Ge2Te3 (P-31m) by the Boltzmann equation for a metal (r2SCAN, scaled by Ziman's formula, with PBEsol's spin-orbit correction) → phonon-limited resistivity at 77 K from the Ziman formula (r2SCAN, including any spin-orbit correction) 24.70 μΩ-cm
CuCrO2 (R-3m) by hybrid DFT (HSE06) → HSE06 main Raman peak position in the region above 50 cm⁻¹ 459 1/cm, HSE06 Raman efficiency of the most intense line above 50 cm⁻¹ 39.8 10⁻⁹ per cm and steradian, total Raman scattering efficiency above 50 cm⁻¹ (HSE06, LO modes excluded) 64.2 10⁻⁹ per cm and steradian, HSE06 area fraction of the strongest peak in the Raman spectrum 62 %, ω_max(Γ) in HSE06 without LO-TO splitting 714 1/cm [experiment: highest zone-centre phonon 702.7 cm⁻¹ (3-layer polytype, powder, Raman)]